trigonal LaLuO$_{3}$ (P3m1) by DFT (PBEsol) → density 8.412 g/cm³, mean distance to the nearest neighbour 2.270 Å, lattice constant a 3.748 Å, lattice constant c 5.873 Å, mean distance from the Lu site to its 4 nearest neighbours 2.183 Å
LaH3 (Fm-3m) by revPBE → lowest optical phonon at the zone centre (negative if imaginary) 274.3 cm⁻¹
trigonal ScInGaN$_{3}$ (P3m1), uniaxially strained by +0.75% along [1-100] by PET-MAD-S 1.6 (machine-learned potential) → volume 13.8 Å³ per atom
cubic Na$_{6}$CdI$_{8}$ (Fm-3m) by PET-OMAD-S (machine-learned potential) → energy of formation -1.24 eV per atom
hexagonal SnMoSe$_{4}$ (P-6m2) by rVV10 → calculated band gap 0.00 eV
orthorhombic LiZnF$_{3}$ (Cmcm), at p = 4 GPa by PBEsol+D3(BJ) → volume 9.5 Å³ per atom
orthorhombic VSeClBr (Imm2), using the VSClBr cell parameters by PBE+D3(BJ) → mean distance to the nearest neighbour 2.360 Å, mean distance from the Se site to its 2 nearest neighbours 2.233 Å
hexagonal TaNbP$_{2}$ (P-6m2) by PET-OMat-S (machine-learned potential) (remark: doubtful: it relaxed to a cell whose proportions differ from the given one's by over 8%) → elastic constant C44 133.2 GPa
trigonal Ga$_{5}$AlP$_{6}$ (P3m1), uniaxially strained by -0.5% along [1-100] by HSE06@PBE → calculated smallest direct gap 2.158 eV
HfZrS$_{4}$, two-dimensional structure, uniaxially strained in-plane by +3%, normal to a shortest lattice vector by optB88-vdW → electron affinity 5.51 eV
MoTe2, sheet by DFT-LDA (remark: without LO-TO splitting) → top optical phonon 300 cm⁻¹
trigonal Pt$_{2}$HgSe$_{3}$ (P-3m1) by PET-OMat-S (machine-learned potential) → energy of formation -0.36 eV per atom
cubic Ag$_{2}$Pb (Fm-3m) by PET-OMat-S (machine-learned potential) → volume 25.5 Å³ per atom
trigonal InGaN$_{2}$ (P3m1), using the InAlN$_{2}$ cell parameters by GW (G0W0@PBE) → calculated smallest direct gap 1.048 eV [expt.: In0.5Ga0.5N (alloy, wurtzite, P63mc): band gap = 1.75 eV (film, 295 K, optical absorption)]
InScO3 (P63/mmc), +1.5% biaxial strain in the (0001) plane, other dimensions held by DFT (PBEsol) → mean distance to the nearest neighbour 2.097 Å, shortest distance from Sc to its first shell of neighbours 2.006 Å, longest distance from Sc to its first shell of neighbours 2.113 Å
cubic PbO (Fm-3m) by rev-vdW-DF2 → density 10.40 g/cm³, mean distance to the nearest neighbour 2.612 Å, lattice constant a 5.223 Å, shortest distance from Pb to another atom 2.612 Å [expt.: PbO (phase not stated): density = 9.5 g/cm³ (given as specific gravity)]
tetragonal Tl$_{6}$Sb$_{5}$Bi (P-4m2), under uniaxial strain of -3% in the [100] direction, other dimensions fixed by DFT (PBE) → density of states within about 0.4 eV of the Fermi level 0.208 states/eV per atom, energy relative to the unstrained cell 5.014 meV/atom, uniaxial stress, positive in tension -1.388 GPa
pyrite-type RuS$_{2}$ (Pa-3) by DFT (PBE) → density 6.087 g/cm³, mean distance to the nearest neighbour 2.267 Å, lattice constant a 5.649 Å, mean distance from the Ru site to its 6 nearest neighbours 2.364 Å [expt.: density = 6.14 g/cm³ (C2 type), a = 5.58 Å (pyrite)]
SrBaRu2O6 (P4/mmm) by MACE-MPA-0 (machine-learned potential) → volume 13.0 Å³ per atom
orthorhombic Ir$_{2}$GeSi (Pmn2$_{1}$), uniaxially strained by -1% along [100] by DFT (PBEsol) → longest distance from Ge to its first shell of neighbours 2.799 Å, mean transverse strain 0.345 %
rock-salt TiC (Fm-3m) by DFT (PBE) → density of states within about 0.2 eV of the Fermi level 0.151 states/eV per atom, mean Fermi velocity 5.675 10⁵ m/s, shear modulus (Hill average) 178.3 GPa, Young's modulus (Hill average) 432.1 GPa, elastic constant C11 511.7 GPa, elastic constant C12 119.2 GPa [expt.: shear modulus = 182 GPa (isotropic average of measured elastic constants), Young's modulus = 470 GPa (fcc), C11 = 500 GPa, C12 = 110 GPa (single crystal)]
rhombohedral Cu$_{2}$O (R-3m), uniaxially strained by -1.2% along [1-100] by PET-OMAD-S (machine-learned potential) (remark: without LO-TO splitting) → top optical phonon 710 cm⁻¹ [expt.: unstrained Cu2O (cuprite, Pn-3m): highest zone-centre phonon = 605 cm⁻¹ (single crystal, infrared reflectance with Kramers-Kronig transformation)]
orthorhombic Ni$_{2}$InSb (Pmma) by PET-OMat-S (machine-learned potential) → volume 17.5 Å³ per atom
cubic MgO (F-43m) by GW (G0W0@PBE) → calculated band gap 5.76 eV [expt.: MgO (magnesia, Fm-3m): band gap = 7.8 eV]
rhombohedral Li$_{2}$ZrWO$_{6}$ (R3) by DFT (PBE) → volume 11.1 Å³ per atom
TaMo3S7Te (Cm) by r2SCAN+D3(BJ) → density of states within about 0.4 eV of the Fermi level 0.232 states/eV per atom
monoclinic Sn$_{3}$SiGe$_{4}$ (Cm), under biaxial strain of +1% in the (001) plane, other dimensions fixed by DFT (PBE) → calculated band gap 0.00 eV
monoclinic In$_{4}$NPAs$_{2}$ (Pm) by DFT (PBE) (remark: doubtful) → elastic Debye temperature 258.6 K
Cs2SnPCl (P-6m2), keeping the Cs2TiPCl lattice by DFT (PBEsol) (remark: doubtful) → density of states within about 0.2 eV of the Fermi level 0.414 states/eV per atom
Ag2CuIn (P3m1), +1.5% biaxial strain in the (0001) plane by DFT (PBEsol) → volume 17.2 Å³ per atom
cubic In$_{3}$BP$_{4}$ (P-43m), at p = 2 GPa by DFT (PBEsol) → lattice constant a 5.490 Å, density 4.807 g/cm³, mean distance to the nearest neighbour 2.212 Å, shortest distance from P to its first shell of neighbours 2.030 Å, longest distance from P to its first shell of neighbours 2.030 Å, change in volume -2.285 %
Tl$_{3}$Ga$_{3}$Se$_{2}$STe$_{3}$, two-dimensional structure by DFT (PBE) (remark: doubtful) → work function 4.53 eV